Simulation summary

crystal & symmetry & case & theory & remark & result & measured \\
\hline
Mn2C & Pnnm & - & LDA & - & net spin moment 1.45 μ_B/atom & - \\
BaF₆Ge & No. 225 & constrained to the BaSnF₆ lattice & PBEsol & - & lowest optical phonon frequency at Γ (imaginary shown as negative) 70.64 cm^-1; relative permittivity εr (electronic contribution, averaged over directions) 1.817; static refractive index n(0) averaged over directions 1.348; signed birefringence (nε − nω) 0.000 & - \\
Ir₃Y₂Zn & No. 166 & - & MACE-MPA-0 (machine-learned potential) & - & Hill-averaged shear modulus GH 44.89 GPa; VRH-averaged elastic modulus E 122.8 GPa; C11 238.0 GPa; C12 130.3 GPa; C13 113.5 GPa; C33 214.1 GPa & - \\
Cu2GeTe3 & Imm2 & -2.25% uniaxial strain along [001], other dimensions held & r²SCAN+SOC & - & calculated band gap Eg 0.00 eV & - \\
BCTi & No. 194 & constrained to the ScBC lattice & TASK & - & DOS within ~0.2 eV of EF 0.522 states/eV per atom & - \\
P₄SrZn₂ & No. 139 & - & mBEEF & doubtful: it includes the strain energy of another functional's geometry & E_f -0.23 eV per atom & - \\
Ba4Hf3PbO12 & P4/mmm & - & PBEsol & - & lowest optical phonon frequency at Γ (imaginary shown as negative) 51.14 cm^-1; relative permittivity εr (electronic contribution, averaged over directions) 5.121; static refractive index n(0) averaged over directions 2.263 & - \\
Au₂O₈Pb₅ & No. 139 & - & PBEsol & - & lowest optical phonon frequency at Γ (imaginary shown as negative) -26.71 cm^-1 & - \\
CoFe₂Pt₃ & No. 12 & - & HSE06 & - & DOS within ~0.2 eV of EF 0.261 states/eV per atom; near-EF spin polarization -32.48 %; largest on-site spin moment 3.653 μ_B & - \\
OTi & No. 187 & - & GFN1-xTB (tight binding) & - & volume 10.3 Å^3/atom & OTi (Fm-3m): volume 9.11 Å³/atom (diffraction) \\
Al₂SSe₂ & No. 9 & - & PBEsol & - & static εr 9.5 & - \\
Mn₃Pb & No. 225 & - & MACE-MPA-0 (machine-learned potential) & not the ground state & E_f 0.44 eV per atom & - \\
Au₂Hf & No. 139 & - & RPA@r²SCAN & - & E_f -0.54 eV per atom & - \\
AlB₂GaN₄ & No. 160 & ε_biax = +2% in the (0001) plane & mBEEF & - & calculated minimum direct energy gap 4.031 eV & - \\
P₂Te & No. 11 & - & HSE06+D3(BJ) & doubtful & calculated band gap Eg 0.26 eV & - \\
Pt₅Rh & No. 12 & - & BLYP & - & DOS within ~0.2 eV of EF 2.136 states/eV per atom & - \\
Cd₃Mg₂Se₃Te₃Zn & No. 8 & - & PET-MAD-S 1.6 (machine-learned potential) & - & aggregate shear-wave velocity VS 1.851 km s⁻¹; elastic Debye temperature θD 198.6 K & - \\
Cr₂MoNb₂Ta & No. 65 & ε_biax = -1.2% in the (010) plane & HSE06 & - & volume 15.1 Å^3/atom & - \\
Al₃AsGaN₃ & No. 156 & ε_biax = -0.8% in the (0001) plane & HSE06 & - & calculated band gap Eg 0.00 eV & - \\
AsIn₃O₄ & No. 173 & - & DD-PBE0+SOC & - & calculated band gap Eg 1.44 eV & - \\
Co₅SbTe₂ & No. 139 & - & SOGGA & - & DOS within ~0.2 eV of EF 1.472 states/eV per atom & - \\
F₆ScY & No. 225 & - & HSE06 & - & density 2.785 g/cc; average distance from each atom to its closest neighbor 2.042 Å; lattice parameter a 8.393 Å; average nearest-neighbor distance at the 6-coordinate Sc site 2.024 Å & - \\
F₆FeFr & No. 148 & - & LDA & - & largest on-site spin moment 2.223 μ_B & - \\
Ba2CuO2F & R-3m & +1% biaxial strain in the (0001) plane & PBEsol & - & static εr 13.1 & - \\